## ordered Ga₀.₅Al₀.₅N [No. 8], neutral V(Ga) (site 2 of 3), supercell size: 24 atoms
PBEsol results
largest spin moment on one atom: 0.439 μB

## hafnium titanium nitride HfTi₂N₃ [No. 10], C(N) (site 2 of 4), x_C = 8.33%
r²SCAN results
density of states within about 0.4 eV of the Fermi level: 0.383 states/eV per atom

## ordered Si₀.₅Ge₀.₅ [No. 8], Bi(Ge) (next to 1 Ge and 3 Si), -1% (10-10) biaxial strain ({211} of the parent cubic lattice), 1 out of 27 replaced
WC results
remark: doubtful: it includes the strain energy of another functional's geometry
substitution energy: 1.48 eV

## orthorhombic Sb₂Se₃ [No. 62], freestanding sheet, 2-layer slab
rev-vdW-DF2 results
electron affinity: 4.50 eV
experimental value: Sb2Se3 (Pnma): electron affinity = 4.15 eV

## iridium silver telluride IrAgTe₄ [No. 14]
LDA results
density of states within about 0.4 eV of the Fermi level: 0.310 states/eV per atom

## zirconium niobium nitride ZrNbN₂ [No. 51], neutral V(N) (next to 2 Nb and 4 Zr), supercell size: 32 atoms
PBEsol results
density of states within about 0.4 eV of the Fermi level: 0.406 states/eV per atom

## PbBrI [No. 156], freestanding sheet, 2-layer slab
WC results
calculated smallest direct gap: 2.548 eV

## In₄Ga₂P₃Sb₂As [No. 8]
PBEsol results
density: 5.234 g/cm³
mean distance to the nearest neighbour: 2.516 Å
lattice constant a: 13.92 Å
lattice constant b: 4.222 Å
lattice constant c: 12.02 Å
β of the conventional cell: 114.8 °

## potassium platinum hydride K₂PtH₄ [No. 139], (100) face, film 14.2 angstroms in thickness
PBE results
remark: doubtful: it includes the strain energy of another functional's geometry
surface energy: 0.27 J/m2

## Ga₂AlB₂P₅ [No. 160]
PBE results
energy of formation: -0.22 eV/atom

## rutile MnF₂ [No. 136], Bi(Mn), substitution level 1/8
PBEsol results
remark: doubtful: the run may have ended in a false, metastable or unconverged electronic or spin state
net spin moment of the cell: 6 μB

## TaNbN [P31m]
r²SCAN results
energy of formation: -1.07 eV/atom

## L12 Fe3Ni [Pm-3m]
PBE results
density of states within about 0.4 eV of the Fermi level: 1.286 states/eV per atom
spin polarisation near the Fermi level: -5.43 %
largest spin moment on one atom: 2.177 μB

## MoGeSi [No. 107]
PET-OMat-S (machine-learned potential) results
elastic constant C44: 147.2 GPa

## HfZr3Al4N8 [P-3m1]
PET-OMat-S (machine-learned potential) results
elastic constant C44: 112.6 GPa
highest zone-centre vibration of the computed cell: 675.0 cm⁻¹
energy of mixing from ZrAlN2 and HfAlN2 in the P-3m1 structure: -1.417 meV/atom
Poisson's ratio (Hill average): 0.230
longitudinal speed of sound in a polycrystal: 8.053 km/s
transverse speed of sound in a polycrystal: 4.771 km/s

## (110)-oriented cubic InP surface [No. 216], film 16.6 angstroms in thickness
PBEsol results
mean distance to the nearest neighbour: 2.528 Å
distance between the film's outermost nuclei: 15.02 Å
shortest distance between two atoms: 2.508 Å

## Cd6TeSSe4 [Cm]
PET-MAD-S 1.6 (machine-learned potential) results
shear modulus (Hill average): 13.45 GPa
Young's modulus (Hill average): 36.83 GPa
highest zone-centre vibration of the computed cell: 261.2 cm⁻¹
energy of mixing from Cd3SSe2 and Cd3TeSe2 in the Cm structure: 1.839 meV/atom
Poisson's ratio (Hill average): 0.370
longitudinal speed of sound in a polycrystal: 3.456 km/s

## orthorhombic Ag₂Se, Te(Se), substitution level 1/8
B3LYP results
remark: doubtful
calculated widest gap near the Fermi level: 0.493 eV
calculated gap between filled and empty levels: 0.493 eV
experimental value: undoped Ag2Se (P212121): band gap = 0.2 eV (polycrystal)

## Mo2WGeSi5 [Cm]
PBEsol results
volume: 13.6 Å³/atom

## MnP-type IrSi [Pnma], (001) surface, 6.3 Å film
PBEsol results
calculated band gap: 0.00 eV

## MnSb₂F₁₂, Sn(Sb) in a sheet, x_Sn = 16.7%
PBEsol results
remark: doubtful
electron affinity: 8.26 eV

## (111)-oriented fluorite-type SrF₂ surface, film 10.0 angstroms in thickness
HSEsol results
calculated smallest direct gap: 8.374 eV

## (001)-oriented B1 KCl surface, film 9.4 angstroms in thickness
PBEsol results
remark: doubtful
shortest distance between two atoms: 3.089 Å

## hafnium vanadium selenide Hf₂VSe₆ [No. 12], freestanding sheet, 1-layer-thick film
PBE+D3(BJ) results
work function: 5.43 eV

## (010)-oriented orthorhombic Ag₂SO₄ surface, film 11.3 angstroms in thickness
HSE06@PBE results
calculated smallest direct gap: 3.210 eV

## cobalt oxide CoO, (001) slab, slab thickness of about 12 Å
LDA results
remark: not the ground state
density of states within about 0.2 eV of the Fermi level: 1.750 states/eV per atom
spin polarisation near the Fermi level: -64.30 %
largest spin moment on one atom: 2.415 μB

## ZnSiN₂ [No. 160]
r²SCAN results
calculated widest gap near the Fermi level: 1.111 eV
calculated gap between filled and empty levels: 1.111 eV

## ruthenium cobalt silicide RuCoSi₂ [No. 4]
PBEsol results
lattice constant a: 4.561 Å
lattice constant b: 4.561 Å
lattice constant c: 4.567 Å
density: 7.559 g/cm³
mean distance to the nearest neighbour: 2.324 Å
β of the conventional cell: 90.21 °

## Ge3Si [P3m1], (11-20) surface, 5.9 Å film, hydrogen-capped
HSE06 results
ionization energy: 5.46 eV

## scandium bismuth oxide ScBiO₃ [No. 161], Pb(Sc), substitution level 1/6
r²SCAN results
lattice constant a: 5.829 Å
lattice constant c: 14.54 Å
mean distance from the doped site to its 6 nearest neighbours: 2.337 Å
change in volume per atom: 3.335 %

## ferrite (Fe), (110) face, film 16.0 angstroms in thickness
EAM (force field) results
surface energy: 1.65 J/m2
experimental value: Fe (bcc, Im-3m): mean surface energy = 2.1 J/m²

## In₂GaAsSb₂ [No. 6], neutral Ga(As) (next to 4 In), relative to the pure elements, supercell of 24 atoms
rSCAN results
remark: doubtful: it includes the strain energy of another functional's geometry
defect formation energy: 1.60 eV